Computed values

According to DFT-LDA, Co2CuRu (P-6m2) has a net moment of 0.59 μB per atom.
At the GGA-PBE level, ceria (CeO2) shows a lowest optical phonon at the zone centre (negative if imaginary) of 256.4 cm⁻¹, a mean electronic relative permittivity of 7.954, a long-wavelength refractive index (mean over directions) of 2.820 and a birefringence (extraordinary less ordinary index) of 0.000. As measured, it has an electronic permittivity of 5.31 (fluorite) and a refractive index of 2.2 (cubic, at 5000 nm).
According to r²SCAN, In2N3Y (C2/c) (biaxially strained by -1.5% in the (001) plane) has an energy relative to the unstrained cell of 7.643 meV/atom and a mean in-plane stress, positive in tension of -5.990 GPa.
According to GGA-PBE, Al3AsPSb (Imm2) has a volume of 24.6 Å³ per atom.
At the GGA-PBE level, CoNiSi4 (P4/mmm) (uniaxial strain ε = +1.5% along [100]) shows a volume of 13.1 Å³ per atom.
According to GGA-PBE, InN2Sc (P4/mmm) (uniaxial strain ε = -1.5% along [001]) (remark: doubtful) has a hole mass (harmonic mean over directions) of 0.602 m_e.
According to PET-OMat-S (machine-learned potential), O3PbRu (Pm-3m) has a shear modulus (Hill average) of 51.40 GPa, a Young's modulus (Hill average) of 139.7 GPa, an elastic constant C11 of 227.1 GPa, an elastic constant C12 of 133.6 GPa and an elastic constant C44 of 54.75 GPa.
According to GGA-PBEsol, rhombohedral perovskite AlBiO3 (biaxially strained by -1% in the (0001) plane) has a lattice constant a of 5.321 Å, a lattice constant c of 13.36 Å, a density of 8.638 g/cm³, a mean distance to the nearest neighbour of 1.967 Å, a shortest distance from Al to its first shell of neighbours of 1.876 Å and a longest distance from Al to its first shell of neighbours of 1.958 Å. Measurements on unstrained AlBiO3 (R3c) find a = 5.375, c = 13.391 Å (powder). Measurements on unstrained AlBiO3 (perovskite, R3c) find a density of 8.201 g/cm³ (from unit-cell volume).
According to DFT-LDA, AsGa4PSb2 (I-4) (remark: doubtful) has a mean electronic relative permittivity of 16.85 and a long-wavelength refractive index (mean over directions) of 4.105.
At the PBE+rVV10L level, Mo4S3Te5 (Pm) shows a calculated smallest direct gap of 0.910 eV.
According to WC, hcp Ru (P63/mmc) (biaxially strained by -3.6% in the (11-20) plane) has a lowest optical phonon at the zone centre (negative if imaginary) of 220.5 cm⁻¹.
According to GGA-PBEsol, Hf3N4 (I-43d) has a density of 9.285 g/cm³. As measured, Hf3N4 (cubic (c-Hf3N4), I-43d) has a density of 13.06 g/cm³.
According to PET-OMAD-S (machine-learned potential), t-O2Zr (biaxially strained by +2% in the (110) plane) has a volume of 11.4 Å³ per atom. As measured, unstrained O2Zr (P42/nmc) has a volume of 11.16 Å³/atom (diffraction).
According to GW (G₀W₀@PBE), HfSi3O8 (P2/m) has a calculated smallest direct gap of 3.857 eV.
According to GLLB-SC, ScGaAlN3 (P3m1) (+5.4% shear strain between [1-100] and [11-20]) has a mean electron mass of 0.53 electron masses.
According to r²SCAN, GeO4Si (P2) (uniaxial strain ε = -1.5% along [001]) has an energy relative to the unstrained cell of 0.582 meV/atom and a uniaxial stress, positive in tension of -0.955 GPa.